Calculated properties

[LDA+SOC] ZrSb2 (I4/mcm): computed band gap E_g = 0.0 eV
[HSE06+D3] alpha-N (Pa-3), at 3 GPa: computed band gap E_g = 9.0 eV; vs experiment: N2 (Pa-3): optical gap = 8.5 eV (film, 6 K, VUV absorption)
[r2SCAN] wurtzite-stannite Cu2CdSiSe4, +4.5% shear strain between [100] and [001]: computed band gap E_g = 0.8 eV
[B3PW91] GeSn2C3 (P3m1): computed band gap E_g = 2.4 eV
[DD-r2SCANH] PbSbO2I (Cmcm): computed band gap E_g = 3.0 eV; vs experiment: PbSbO2I (alloy, I4/mmm): band gap = 2.48 eV (UV/Vis diffuse reflectance)
[HSE06] orthorhombic Ca6HfSe5S3 (Fmm2): computed band gap E_g = 2.9 eV
[HSE06] monoclinic Sn2Pb2S2TeSe (Pm), -1.2% uniaxial strain along [100]: computed band gap E_g = 1.0 eV
[r2SCAN] tetragonal Ca2ScO3Cl (P4/nmm): computed band gap E_g = 4.5 eV
[BLYP+D3] rhombohedral F (R-3m): computed band gap E_g = 1.8 eV
[HSE06] cubic Nb3Ta (Fm-3m): computed band gap E_g = 0.0 eV
[DD-r2SCANH] orthorhombic GeSe, -1.5% biaxial strain in the (001) plane: computed band gap E_g = 1.3 eV; vs experiment: unstrained GeSe (Pnma): band gap = 1.2 eV (optical)
[HSE12s] orthorhombic Pt2IrZn (Cmmm): computed band gap E_g = 0.0 eV